{"formula": "GaS", "sg": "R-3m", "case": "Sb substituting for S, 1 in 26", "measured": "GaS (3-layer polytype, R-3m): band gap 2.55 eV (film, room-temperature photoluminescence)", "xc": "HSE06+D3(BJ)", "calculated largest energy gap near the Fermi level [eV]": 1.969, "calculated energy of the lowest unoccupied state relative to the highest occupied state [eV]": 0.000}